Relaxed structures from a DFT study of interstitial O in As2Se3 (P21/c)

They can include metastable forms and reference structures, such as a clean host or a free molecule. Learned potentials proposed many of the starting structures, and made any amorphous part.

A periodic cell (As48OSe72, charge -2), relaxed in r2SCAN+rVV10:
121
Lattice="0.1042 9.9959 12.0943 -0.1042 9.9959 -12.0943 -12.9675 9.9959 -0.0064" pbc="T T T"
Se -2.474 12.081 -10.666
Se -6.441 15.92 -10.224
As -11.429 18.11 -9.22
As -3.81 13.209 -8.915
Se -4.343 11.003 -7.869
Se -0.249 10.964 -7.9
Se -2.257 14.142 -7.466
Se -8.423 17.021 -7.537
Se -12.785 17.159 -7.435
Se -6.646 13.801 -7.245
As -5.946 11.75 -6.209
As -1.836 11.802 -6.194
As -10.414 21.766 -6.193
As -2.935 8.801 -5.9
As -11.213 18.244 -5.87
As -7.014 18.252 -5.943
O -1.855 10.078 -5.325
Se -2.098 6.622 -4.986
Se -10.571 16.137 -4.904
Se -6.324 16.196 -4.925
Se -2.069 16.204 -4.904
Se -8.91 12.957 -4.6
Se -4.586 12.996 -4.583
Se -0.337 12.972 -4.555
Se -8.976 22.966 -4.594
Se -8.487 19.069 -4.187
Se -4.207 19.117 -4.222
Se -4.572 9.201 -4.082
Se -12.407 19.088 -3.977
As -0.511 7.032 -3.257
As -4.861 6.998 -3.212
As -9.065 16.94 -3.191
As -4.796 16.999 -3.227
As -0.537 16.997 -3.198
As -10.328 11.961 -2.873
As -6.004 12.002 -2.845
As -1.727 11.977 -2.845
As -6.025 21.939 -2.841
As -10.386 21.996 -2.849
Se -2.294 4.138 -1.894
Se -10.9 14.084 -1.877
Se -6.615 14.117 -1.844
Se -2.286 14.106 -1.826
Se -10.926 24.119 -1.838
Se -1.868 8.089 -1.524
Se -10.496 17.962 -1.502
Se -6.228 18.017 -1.535
Se -1.94 18.011 -1.474
Se -6.3 7.912 -1.434
Se -0.124 1.221 -1.205
Se -8.745 11.182 -1.215
Se -4.449 11.237 -1.161
Se -0.139 11.22 -1.164
Se -8.822 21.178 -1.175
Se -4.433 21.195 -1.174
As -3.781 3.274 -0.156
As -8.14 13.233 -0.14
As -12.428 13.26 -0.148
As -3.804 13.29 -0.099
As -8.132 23.221 -0.13
As -12.466 23.277 -0.14
As -4.843 6.743 0.126
As -0.478 6.859 0.061
As -9.1 16.741 0.123
As -4.859 16.748 0.076
As -0.55 16.78 0.146
As -9.217 26.758 0.145
Se -4.194 8.823 1.125
Se -8.522 8.816 1.165
Se -4.244 18.74 1.216
Se -8.429 18.758 1.2
Se -12.728 18.869 1.15
Se -12.955 28.825 1.237
Se -11.08 12.032 1.465
Se -6.752 12 1.473
Se -2.429 12.057 1.513
Se -6.713 22.005 1.458
Se -11.061 22.064 1.471
Se -6.434 15.791 1.687
Se -1.947 5.999 1.789
Se -2.061 15.822 1.779
Se -10.666 15.897 1.815
Se -10.742 25.974 1.882
As -6.941 8.055 2.827
As -2.597 8.107 2.793
As -11.196 18.019 2.822
As -6.834 17.856 2.859
As -2.845 17.767 3.014
As -8.173 13.007 3.196
As -12.55 13.074 3.196
As -3.837 13.108 3.241
As -8.109 23.019 3.183
As -12.466 23.061 3.196
Se -8.787 10.898 4.192
Se -4.378 10.941 4.192
Se -0.077 10.944 4.192
Se -8.72 20.905 4.176
Se -4.284 16.591 4.422
Se -4.034 7.167 4.526
Se -12.656 17.042 4.538
Se -8.342 16.917 4.555
Se -10.868 23.822 4.848
Se -10.931 13.829 4.856
Se -6.596 13.773 4.869
Se -2.283 13.866 4.938
As -5.914 11.723 5.907
As -1.577 11.786 5.919
As -10.226 21.764 5.894
As -2.59 8.285 6.145
As -6.918 18.129 6.151
As -11.265 18.246 6.16
Se -10.657 16.192 7.226
Se -6.367 16.108 7.288
Se -4.538 12.961 7.52
Se -0.173 13.033 7.497
Se -12.78 19.105 7.88
Se -8.46 19.057 7.851
As -9.078 16.974 8.891
As -1.575 12.02 9.219
Se -6.525 14.063 10.236
Se -10.479 18.006 10.624

A periodic cell (As48OSe72), relaxed in r2SCAN+rVV10:
121
Lattice="0.1042 9.9959 12.0943 -0.1042 9.9959 -12.0943 -12.9675 9.9959 -0.0064" pbc="T T T"
Se -2.472 11.949 -10.632
Se -6.455 15.928 -10.26
As -11.382 18.053 -9.28
As -3.876 12.985 -8.91
Se -4.458 10.874 -7.902
Se -0.214 10.848 -7.76
Se -12.761 17.021 -7.543
Se -8.442 17.046 -7.545
Se -6.565 13.806 -7.293
Se -2.345 13.784 -7.21
As -5.989 11.752 -6.203
As -1.745 11.744 -6.093
As -10.27 21.743 -6.141
As -11.374 18.277 -5.957
As -2.723 8.235 -5.933
As -7.049 18.268 -5.932
Se -2.072 6.186 -4.882
Se -10.654 16.225 -4.945
Se -6.416 16.205 -4.892
Se -2.088 16.184 -4.873
Se -8.804 12.955 -4.739
Se -4.607 12.979 -4.587
Se -8.87 22.999 -4.57
Se -0.304 12.98 -4.548
Se -4.229 9.092 -4.21
Se -12.877 19.079 -4.212
Se -8.553 19.123 -4.211
Se -4.244 19.087 -4.211
As -4.819 6.978 -3.211
As -0.489 6.958 -3.218
As -9.121 16.983 -3.222
As -4.843 16.971 -3.215
As -0.527 16.975 -3.197
As -10.242 11.934 -3.026
As -6.001 11.966 -2.854
As -10.29 21.991 -2.858
As -5.95 21.962 -2.877
As -1.69 11.971 -2.82
Se -10.858 14.197 -2.395
Se -6.556 14.098 -1.876
Se -10.892 24.101 -1.86
Se -2.172 4.09 -1.838
Se -2.277 14.091 -1.836
Se -6.217 7.991 -1.482
Se -1.873 7.962 -1.475
Se -10.578 17.947 -1.499
Se -6.246 17.976 -1.482
Se -1.935 17.983 -1.476
Se -12.778 11.3 -1.278
Se -4.439 11.195 -1.173
Se -0.087 11.196 -1.183
Se -8.819 11.289 -1.189
Se -8.72 21.204 -1.196
Se -4.368 21.182 -1.219
O -11.005 14.013 -0.602
As -8.049 23.258 -0.17
As -3.719 3.227 -0.148
As -3.79 13.249 -0.123
As -8.083 13.319 -0.145
As -12.409 23.244 -0.147
As -0.475 6.742 0.143
As -4.824 6.755 0.115
As -9.213 16.717 0.132
As -4.852 16.738 0.116
As -0.531 16.757 0.114
As -9.159 26.773 0.11
As -12.479 13.2 0.15
Se -12.852 28.814 1.138
Se -8.505 8.834 1.152
Se -4.155 8.801 1.16
Se -12.836 18.806 1.177
Se -8.536 18.776 1.151
Se -4.207 18.789 1.166
Se -6.726 12.04 1.447
Se -11.003 22.018 1.439
Se -6.64 22.017 1.403
Se -2.376 12.016 1.456
Se -11.107 11.896 1.656
Se -2.012 5.891 1.847
Se -6.366 15.9 1.84
Se -2.031 15.904 1.841
Se -10.675 25.932 1.827
Se -10.704 15.935 1.897
As -2.603 8.007 2.842
As -6.931 8.056 2.825
As -6.961 18.02 2.828
As -2.628 18.019 2.833
As -11.265 18.063 2.868
As -8.036 23.037 3.125
As -8.115 13.04 3.195
As -3.781 13.027 3.176
As -12.415 23.019 3.16
As -12.489 12.958 3.346
Se -8.626 20.905 4.08
Se -8.68 10.919 4.201
Se -4.377 10.908 4.167
Se -0.047 10.906 4.16
Se -4.03 7.013 4.56
Se -12.668 17.032 4.587
Se -8.355 17.02 4.571
Se -4.023 17.007 4.565
Se -2.21 13.796 4.847
Se -10.816 23.791 4.801
Se -10.877 13.788 4.939
Se -6.526 13.809 4.851
As -10.131 21.731 5.806
As -1.565 11.739 5.885
As -5.869 11.757 5.9
As -2.632 8.236 6.163
As -6.936 18.24 6.158
As -11.282 18.267 6.186
Se -10.624 16.217 7.227
Se -6.292 16.192 7.218
Se -0.142 12.992 7.444
Se -4.443 12.969 7.487
Se -12.817 19.096 7.897
Se -8.437 19.101 7.879
As -9.042 16.992 8.886
As -1.436 11.994 9.248
Se -6.429 14.09 10.203
Se -10.448 18.006 10.605

A periodic cell (As48OSe72, charge +2), relaxed in r2SCAN+rVV10:
121
Lattice="0.1042 9.9959 12.0943 -0.1042 9.9959 -12.0943 -12.9675 9.9959 -0.0064" pbc="T T T"
Se -2.589 12.096 -10.616
Se -6.34 15.904 -10.234
As -11.367 18.022 -9.307
As -4.012 13.076 -8.932
Se -4.538 10.968 -7.922
Se -0.305 10.986 -7.902
Se -12.768 17.029 -7.563
Se -8.428 16.985 -7.548
Se -6.933 13.747 -7.275
Se -2.269 13.932 -7.317
As -6.211 11.687 -6.287
As -10.357 21.725 -6.18
As -1.719 11.856 -6.132
Se -4.218 15.074 -5.955
As -7.01 18.154 -5.955
As -11.37 18.253 -5.966
As -2.702 8.28 -5.936
Se -2.034 6.219 -4.914
Se -10.736 16.191 -4.909
O -1.956 16.984 -4.764
Se -6.397 16.117 -4.735
Se -4.754 12.783 -4.637
Se -9.004 12.935 -4.61
Se -0.329 13.062 -4.553
Se -8.965 22.94 -4.578
Se -4.21 9.096 -4.201
Se -8.46 19.006 -4.209
Se -12.847 19.105 -4.222
Se -4.231 19.146 -4.145
As -0.686 17.034 -3.46
As -4.763 6.968 -3.208
As -0.47 6.978 -3.242
As -9.202 16.925 -3.204
As -4.732 17.022 -3.122
As -10.378 11.947 -2.859
As -1.745 11.999 -2.854
As -10.395 21.943 -2.863
As -6.064 21.967 -2.854
As -6.243 11.936 -2.742
Se -2.347 4.135 -1.867
Se -10.951 14.064 -1.864
Se -2.386 14.102 -1.871
Se -10.972 24.072 -1.883
Se -6.682 14.116 -1.837
Se -1.903 18.02 -1.552
Se -1.883 7.975 -1.498
Se -10.558 17.981 -1.477
Se -6.19 17.966 -1.454
Se -6.148 7.957 -1.442
Se -0.229 1.211 -1.169
Se -8.738 11.191 -1.204
Se -4.568 11.193 -1.176
Se -0.202 11.206 -1.183
Se -8.828 21.166 -1.195
Se -4.491 21.218 -1.168
As -3.884 3.305 -0.165
As -12.483 13.247 -0.153
As -8.179 23.223 -0.155
As -12.488 23.257 -0.159
As -8.177 13.253 -0.093
As -3.889 13.264 -0.144
As -0.509 16.741 0.039
As -0.473 6.727 0.062
As -4.724 6.752 0.147
As -9.166 16.748 0.139
As -9.128 26.707 0.119
As -4.776 16.752 0.169
Se -12.806 28.789 1.085
Se -8.452 8.772 1.16
Se -4.016 8.805 1.222
Se -12.95 18.789 1.226
Se -8.493 18.8 1.164
Se -4.148 18.828 1.166
Se -11.084 12.002 1.446
Se -2.461 12.056 1.444
Se -11.135 21.987 1.442
Se -6.758 12.022 1.477
Se -6.802 21.994 1.465
Se -1.942 5.858 1.832
Se -10.708 15.924 1.845
Se -2.005 15.924 1.797
Se -10.658 25.891 1.831
Se -6.317 15.912 1.858
As -2.293 8.058 2.724
As -6.898 8.01 2.835
As -6.917 18.029 2.845
As -2.559 18.045 2.819
As -11.262 18.032 2.871
As -8.343 22.935 3.128
As -8.169 13.021 3.209
As -3.865 13.037 3.192
As -12.425 13.061 3.172
As -12.526 23.024 3.168
Se -8.899 20.814 4.143
Se -8.755 10.894 4.184
Se -4.415 10.91 4.195
Se -0.141 10.922 4.197
Se -3.978 17.051 4.546
Se -8.311 17.003 4.569
Se -12.623 17.061 4.639
Se -3.783 7.186 4.785
Se -2.288 13.848 4.848
Se -10.884 13.794 4.871
Se -6.607 13.793 4.884
Se -10.949 23.782 4.852
As -5.934 11.741 5.915
As -1.642 11.811 5.918
As -10.345 21.712 5.893
As -6.905 18.227 6.176
As -11.131 18.261 6.211
As -2.384 8.439 6.389
Se -10.526 16.172 7.209
Se -6.24 16.18 7.223
Se -4.55 12.983 7.517
Se -0.237 13.018 7.526
Se -8.416 19.07 7.91
Se -12.562 19.144 7.978
As -8.973 16.939 8.9
As -1.667 12.006 9.235
Se -6.559 14.084 10.235
Se -10.423 17.92 10.607

A periodic cell (As48OSe72, charge +1, atomic moments summing to 0.6 μB), relaxed in r2SCAN+rVV10:
121
Lattice="0.1042 9.9959 12.0943 -0.1042 9.9959 -12.0943 -12.9675 9.9959 -0.0064" pbc="T T T"
Se -2.576 12.116 -10.584
Se -6.328 15.874 -10.237
As -11.352 18.027 -9.314
As -3.995 13.102 -8.886
Se -4.506 10.978 -7.892
Se -0.304 11.003 -7.882
Se -12.748 17.045 -7.563
Se -8.41 16.954 -7.551
Se -2.271 13.959 -7.27
Se -6.902 13.725 -7.249
As -6.22 11.644 -6.264
As -10.366 21.739 -6.168
As -1.722 11.879 -6.115
As -6.968 18.111 -5.969
As -11.331 18.253 -5.962
As -2.674 8.286 -5.921
Se -4.221 15.031 -5.879
Se -1.993 6.229 -4.901
Se -10.704 16.187 -4.913
O -1.931 16.99 -4.821
Se -6.375 16.08 -4.726
Se -8.989 12.893 -4.576
Se -8.961 22.942 -4.569
Se -4.853 12.702 -4.539
Se -0.321 13.084 -4.54
Se -4.205 9.073 -4.195
Se -8.412 18.99 -4.225
Se -12.806 19.119 -4.224
Se -4.219 19.122 -4.209
As -0.683 17.04 -3.506
As -4.742 6.94 -3.203
As -0.434 7.004 -3.222
As -9.148 16.91 -3.216
As -4.7 17.007 -3.157
As -1.754 12.024 -2.851
As -10.388 21.949 -2.853
As -10.437 11.938 -2.847
As -6.043 21.948 -2.846
As -6.234 11.75 -2.695
Se -2.335 4.138 -1.85
Se -6.716 13.958 -1.851
Se -10.975 14.072 -1.861
Se -2.404 14.121 -1.864
Se -10.957 24.08 -1.874
Se -1.895 18.037 -1.584
Se -6.15 7.938 -1.462
Se -1.831 8.002 -1.482
Se -10.491 17.971 -1.488
Se -6.148 17.96 -1.472
Se -0.235 1.219 -1.158
Se -0.208 11.228 -1.178
Se -8.827 21.16 -1.185
Se -4.466 21.218 -1.156
Se -8.924 11.14 -1.122
Se -4.495 11.142 -1.138
As -12.492 23.279 -0.157
As -3.866 3.308 -0.144
As -8.217 13.2 -0.094
As -3.9 13.246 -0.144
As -12.5 13.261 -0.139
As -8.164 23.213 -0.144
As -0.503 16.758 0.012
As -0.411 6.771 0.1
As -9.099 16.724 0.12
As -9.119 26.701 0.118
As -4.715 6.767 0.155
As -4.739 16.753 0.15
Se -12.674 18.826 1.123
Se -12.785 28.797 1.071
Se -8.429 8.761 1.16
Se -4.107 8.848 1.197
Se -8.439 18.78 1.154
Se -4.126 18.83 1.161
Se -11.13 22.027 1.449
Se -11.107 12.013 1.468
Se -6.783 11.982 1.484
Se -2.448 12.08 1.462
Se -6.786 21.991 1.477
Se -10.612 15.891 1.844
Se -6.274 15.9 1.84
Se -1.984 15.945 1.783
Se -10.661 25.891 1.824
Se -1.905 6.015 1.871
As -2.372 8.212 2.745
As -6.875 7.979 2.832
As -11.157 18.022 2.842
As -6.871 18.012 2.842
As -2.532 18.063 2.815
As -8.317 22.944 3.148
As -8.172 12.993 3.215
As -12.446 13.082 3.192
As -3.861 13.071 3.195
As -12.512 23.057 3.183
Se -8.92 20.819 4.13
Se -8.763 10.878 4.211
Se -4.39 10.935 4.19
Se -0.138 10.952 4.195
Se -3.938 17.057 4.545
Se -3.692 7.227 4.645
Se -8.266 16.976 4.56
Se -12.601 17.087 4.59
Se -10.881 13.806 4.877
Se -6.614 13.782 4.888
Se -2.294 13.871 4.862
Se -10.93 23.794 4.869
As -5.92 11.731 5.913
As -1.635 11.827 5.917
As -10.34 21.714 5.904
As -6.88 18.204 6.18
As -11.117 18.256 6.177
As -2.365 8.44 6.308
Se -10.526 16.167 7.188
Se -6.207 16.153 7.216
Se -4.547 12.976 7.523
Se -0.237 13.038 7.532
Se -8.391 19.041 7.91
Se -12.536 19.143 7.956
As -8.972 16.911 8.883
As -1.663 12.014 9.237
Se -6.549 14.065 10.236
Se -10.416 17.9 10.592

A periodic cell (As24OSe36, charge +2), relaxed in HSE06 with forces of up to 0.13 eV/Å left:
61
Lattice="0 9.9959 0 0.1042 0 12.0943 12.9675 0 0.0064" pbc="T T T"
As 12.518 6.739 0.048
As 3.826 6.688 0.179
As 8.306 6.755 0.241
Se 4.502 8.733 1.193
Se 0.073 8.784 1.185
Se 8.987 8.805 1.266
Se 1.87 2.011 1.46
Se 6.207 2.037 1.522
Se 10.486 2.16 1.485
Se 11.055 5.894 1.823
Se 2.242 5.935 1.855
Se 6.758 5.951 1.91
As 1.708 8.044 2.846
As 10.684 8.051 2.779
As 6.079 8.036 2.867
As 4.659 2.954 3.169
As 0.55 3.082 3.18
As 9.112 3.14 3.194
Se 4.095 0.838 4.154
Se 8.59 1.04 4.189
Se 12.791 1.033 4.227
Se 4.709 7.001 4.588
Se 0.364 7.122 4.64
Se 10.833 3.966 4.801
Se 9.267 7.203 4.797
Se 6.147 3.75 4.861
Se 2.088 3.792 4.879
As 6.924 1.717 5.811
As 2.666 1.713 5.897
As 11.374 1.912 5.977
Se 8.885 5.017 6.19
As 6.142 8.111 6.193
As 1.854 8.261 6.218
As 10.613 8.425 6.417
Se 2.437 6.17 7.211
O 11.184 6.987 7.339
Se 8.349 2.845 7.437
Se 6.775 6.095 7.407
Se 4.116 2.872 7.493
Se 12.775 3.051 7.58
Se 4.691 8.947 7.935
Se 0.461 9.121 7.999
Se 8.881 9.099 7.978
As 12.431 7.028 8.641
As 3.955 6.869 8.921
As 8.418 6.994 9.015
As 2.785 1.891 9.253
As 11.363 2.018 9.267
As 6.838 1.949 9.4
Se 2.223 3.99 10.25
Se 6.417 4.115 10.295
Se 10.714 4.104 10.252
Se 2.573 7.877 10.633
Se 11.235 8.002 10.56
Se 6.984 7.907 10.711
Se 4.488 1.163 10.855
Se 12.886 1.224 10.94
Se 8.5 1.228 10.969
As 0.645 3.256 11.933
As 9.176 3.307 11.938
As 4.93 3.222 12.007

A periodic cell (As24OSe36, charge +1, net moment 1 μB), relaxed in HSE06 with forces of up to 0.14 eV/Å left:
61
Lattice="0 9.9959 0 0.1042 0 12.0943 12.9675 0 0.0064" pbc="T T T"
As 12.565 6.798 0.044
As 3.874 6.668 0.17
As 8.323 6.779 0.241
Se 0.292 8.837 1.083
Se 4.551 8.716 1.189
Se 8.892 8.867 1.238
Se 1.833 2.049 1.476
Se 6.159 1.996 1.522
Se 10.5 2.205 1.521
Se 11.092 6.074 1.842
Se 2.299 5.916 1.852
Se 6.792 5.927 1.907
As 1.797 8.049 2.813
As 10.642 8.241 2.754
As 6.109 8.002 2.876
As 4.655 2.932 3.185
As 0.518 3.124 3.201
As 9.13 3.192 3.237
Se 4.043 0.827 4.163
Se 8.643 1.078 4.227
Se 12.761 1.074 4.237
Se 4.723 6.953 4.577
Se 0.386 7.172 4.593
Se 9.363 7.268 4.679
Se 10.841 4.027 4.832
Se 6.157 3.701 4.878
Se 2.079 3.804 4.896
As 6.916 1.658 5.832
As 2.637 1.72 5.917
As 11.357 1.968 5.99
Se 8.879 5.047 6.195
As 6.161 8.058 6.187
As 1.888 8.255 6.196
As 10.612 8.459 6.385
Se 2.447 6.16 7.199
O 11.201 7.023 7.308
Se 6.756 6.038 7.398
Se 4.105 2.818 7.537
Se 8.224 2.744 7.561
Se 12.765 3.095 7.6
Se 4.718 8.916 7.923
Se 8.842 9.046 7.945
Se 0.508 9.132 7.979
As 12.441 7.056 8.611
As 3.988 6.839 8.903
As 8.404 6.936 8.984
As 2.677 1.898 9.274
As 11.336 2.045 9.265
As 6.906 1.746 9.417
Se 2.161 4.027 10.244
Se 6.379 3.915 10.264
Se 10.695 4.123 10.265
Se 11.269 8.036 10.538
Se 2.616 7.854 10.623
Se 6.981 7.873 10.687
Se 12.85 1.253 10.949
Se 4.2 1.107 10.971
Se 8.618 1.17 10.997
As 0.605 3.289 11.944
As 9.168 3.286 11.944
As 4.866 3.158 11.996

A periodic cell (As24OSe36, charge +2), relaxed in DD-RSH-CAM with forces of up to 0.10 eV/Å left:
61
Lattice="0 9.9959 0 0.1042 0 12.0943 12.9675 0 0.0064" pbc="T T T"
As 12.523 6.739 0.043
As 3.832 6.695 0.185
As 8.298 6.757 0.244
Se 4.504 8.746 1.192
Se 0.071 8.787 1.182
Se 8.98 8.807 1.269
Se 1.866 2.006 1.463
Se 6.205 2.032 1.519
Se 10.488 2.158 1.484
Se 11.054 5.9 1.816
Se 2.247 5.937 1.857
Se 6.761 5.942 1.915
As 1.708 8.048 2.841
As 10.681 8.054 2.776
As 6.079 8.031 2.861
As 4.661 2.958 3.165
As 0.551 3.084 3.181
As 9.111 3.138 3.19
Se 4.098 0.842 4.151
Se 8.586 1.037 4.185
Se 12.786 1.031 4.221
Se 4.714 7.002 4.588
Se 0.366 7.116 4.635
Se 10.838 3.966 4.794
Se 9.275 7.208 4.796
Se 6.15 3.748 4.86
Se 2.09 3.794 4.877
As 6.922 1.711 5.812
As 2.667 1.716 5.893
As 11.374 1.907 5.975
Se 8.893 5.016 6.196
As 6.143 8.117 6.191
As 1.851 8.256 6.217
As 10.619 8.418 6.428
Se 2.44 6.171 7.215
Se 8.352 2.832 7.44
Se 6.766 6.097 7.413
O 11.18 7.005 7.353
Se 4.114 2.871 7.493
Se 12.766 3.055 7.578
Se 4.686 8.939 7.934
Se 0.455 9.116 7.996
Se 8.885 9.099 7.981
As 12.419 7.026 8.636
As 3.956 6.862 8.929
As 8.415 6.994 9.018
As 2.781 1.885 9.248
As 11.362 2.014 9.266
As 6.842 1.95 9.408
Se 2.229 3.986 10.247
Se 6.415 4.116 10.3
Se 10.718 4.098 10.257
Se 2.581 7.883 10.636
Se 11.232 8.004 10.56
Se 6.981 7.911 10.71
Se 4.487 1.167 10.849
Se 12.879 1.224 10.944
Se 8.507 1.225 10.968
As 0.65 3.253 11.93
As 9.176 3.307 11.941
As 4.926 3.222 12.008

A periodic cell (As24OSe36, charge +1, net moment 1 μB), relaxed in DD-RSH-CAM with forces of up to 0.24 eV/Å left:
61
Lattice="0 9.9959 0 0.1042 0 12.0943 12.9675 0 0.0064" pbc="T T T"
As 12.564 6.801 0.042
As 3.877 6.669 0.17
As 8.323 6.783 0.243
Se 0.291 8.838 1.082
Se 4.551 8.715 1.191
Se 8.891 8.869 1.242
Se 1.83 2.048 1.476
Se 6.157 1.995 1.522
Se 10.499 2.205 1.522
Se 11.092 6.076 1.841
Se 2.301 5.918 1.851
Se 6.793 5.93 1.907
As 1.796 8.05 2.811
As 10.638 8.239 2.758
As 6.108 8.002 2.878
As 4.655 2.932 3.185
As 0.517 3.125 3.202
As 9.129 3.193 3.236
Se 4.041 0.828 4.163
Se 8.641 1.08 4.226
Se 12.758 1.077 4.236
Se 4.726 6.951 4.579
Se 0.388 7.172 4.592
Se 9.368 7.266 4.684
Se 10.835 4.027 4.835
Se 6.158 3.702 4.875
Se 2.079 3.805 4.895
As 6.917 1.661 5.831
As 2.636 1.722 5.915
As 11.353 1.968 5.99
Se 8.883 5.049 6.196
As 6.165 8.055 6.187
As 1.889 8.251 6.197
As 10.617 8.454 6.391
Se 2.445 6.157 7.201
O 11.201 7.035 7.312
Se 6.764 6.036 7.396
Se 4.104 2.819 7.536
Se 8.223 2.748 7.56
Se 12.763 3.093 7.6
Se 4.723 8.913 7.924
Se 8.848 9.04 7.947
Se 0.507 9.13 7.978
As 12.432 7.058 8.604
As 3.987 6.838 8.901
As 8.403 6.933 8.987
As 2.678 1.898 9.274
As 11.335 2.046 9.265
As 6.909 1.746 9.414
Se 2.16 4.025 10.244
Se 6.378 3.912 10.263
Se 10.693 4.122 10.266
Se 11.268 8.038 10.532
Se 2.621 7.854 10.623
Se 6.982 7.873 10.688
Se 12.85 1.252 10.947
Se 4.201 1.105 10.969
Se 8.618 1.169 10.996
As 0.604 3.287 11.943
As 9.167 3.283 11.944
As 4.866 3.155 11.994
